DFT results

Crystal & Space group & Case & Theory & Remark & Result & expt. \\
\hline
ordered InP$_{0.5}$Sb$_{0.5}$ & - & film, in (110) orientation,, about 9 Å thick, with As for the outermost P & HISS & - & calculated smallest direct gap 1.845 eV & - \\
SrGeSe$_3$ & #12 & - & HSE06 & - & calculated smallest direct gap 2.249 eV; hole mass (harmonic mean over directions) 0.751 m_e & - \\
KCl$_3$ (001) & #2 & 7.6 Å film & HSEsol & - & calculated smallest direct gap 4.089 eV & - \\
CoCuS$_2$ & #166 & - & PBEsol+U & - & calculated smallest direct gap 1.550 eV & - \\
PdBaO$_3$ (010) & #12 & 5.6 Å film & HISS & - & calculated smallest direct gap 4.158 eV & - \\
NiPt$_3$O$_8$ & #166 & nanosheet, 2 layers & LDA (VWN) & - & calculated smallest direct gap 0.759 eV & - \\
ordered Cd$_{0.5}$Zn$_{0.5}$S (010) & #8 & 9.8 Å film & PBEsol+D3 & - & calculated smallest direct gap 2.055 eV & - \\
Cd$_3$Mg$_2$S$_2$Se$_3$ (010) & #8 & 6.3 Å film & HISS & - & calculated smallest direct gap 3.404 eV & - \\
LaSrAsS (11$\bar{2}$0) & #160 & 4.3 Å film & GW (G₀W₀@PBEsol) & - & calculated smallest direct gap 3.140 eV & - \\
SbS$_2$ & #12 & nanosheet, 2 layers & HSE06+D3 & - & calculated smallest direct gap 2.009 eV & - \\
PtRbCsC$_2$ (11$\bar{2}$0) & #156 & 11.0 Å film & HSE06 & - & calculated smallest direct gap 1.730 eV & - \\
SnPbS$_2$ & - & film, in (10$\bar{1}$0) orientation,, about 8 Å thick ({211} on the underlying cubic axes), with Sr for the outermost Pb & N12-SX & - & calculated smallest direct gap 0.979 eV & - \\
HfTeSe4 & P2/m & - & HSE06+D3(BJ) & - & calculated smallest direct gap 1.207 eV & - \\
HgAg$_2$GeSSe$_3$ & #8 & - & r²SCAN+SOC & doubtful: the gap is so narrow that the bands may be crossed or inverted & calculated smallest direct gap 0.111 eV & - \\
GaZn$_2$NO$_2$ & #36 & - & HSE06 & - & calculated smallest direct gap 2.602 eV & - \\
AuKCl2(010) surface & C2/m & 14.8 Å thick & HISS & - & calculated smallest direct gap 5.550 eV & - \\
SnGe$_2$SeTe$_2$ & #8 & - & PBEsol & - & calculated smallest direct gap 0.241 eV & - \\
IrRaNaH$_6$ (110) & #216 & 11.2 Å film & PBEsol & - & calculated smallest direct gap 3.068 eV & - \\
Na3BrI2 & Immm & (010) surface, 9.4 Å film & HSEsol & - & calculated smallest direct gap 4.481 eV & - \\
Ag$_2$GeTe$_3$ (110) & #36 & 6.6 Å film & HISS & - & calculated smallest direct gap 1.964 eV & - \\
NaTaN2 & I-42d & - & TASK & - & calculated smallest direct gap 3.822 eV & - \\
InGa3N2As2 & Cm & (010) surface, 5.4 Å film & HSE03 & - & calculated smallest direct gap 1.184 eV & - \\
α-quartz SiO2 & P3221 & (0001) surface, 9.1 Å film & HSE06@PBE & - & calculated smallest direct gap 5.791 eV & bulk SiO2 (P42/mnm): optical gap = 8.75 eV (single crystal, 290 K, optical absorption threshold) \\
HgK$_2$Te$_2$ (010) & #12 & 7.0 Å film & HISS & - & calculated smallest direct gap 2.953 eV & - \\
Pb3Sn2Se2Te3 & R3m & (11-20) surface, 6.6 Å film & HSE06 & - & calculated smallest direct gap 0.994 eV & - \\
MgCaF$_4$ & - & film, in (001) orientation,, about 8 Å thick (on the ordered crystal's own axes), with Br for the outermost F & HSEsol & - & calculated smallest direct gap 5.798 eV & - \\
Cu$_2$MgSiSe$_3$Te (010) & #8 & 4.1 Å film & HSE06 & - & calculated smallest direct gap 2.616 eV & - \\
K2PbSn2Se4 & C2/m & (010) surface, 4.2 Å film & HISS+SOC & - & calculated smallest direct gap 1.771 eV & - \\
CdCu$_2$SiS$_4$ & #121 & - & LDA & - & calculated smallest direct gap 1.052 eV & CdCu2SiS4 (orthorhombic, Pmn21): band gap = 2.45 eV \\
CsRbO & R3m & (11-20) surface, 8.2 Å film & LDA & - & calculated smallest direct gap 0.650 eV & - \\
SnO & #29 & - & vdW-DF & - & calculated smallest direct gap 2.488 eV & SnO (P4/nmm): smallest direct gap = 2.27 eV \\
Cd$_2$MgSe$_2$Te (11$\bar{2}$0) & #156 & 6.6 Å film & PBEsol & - & calculated smallest direct gap 1.761 eV & - \\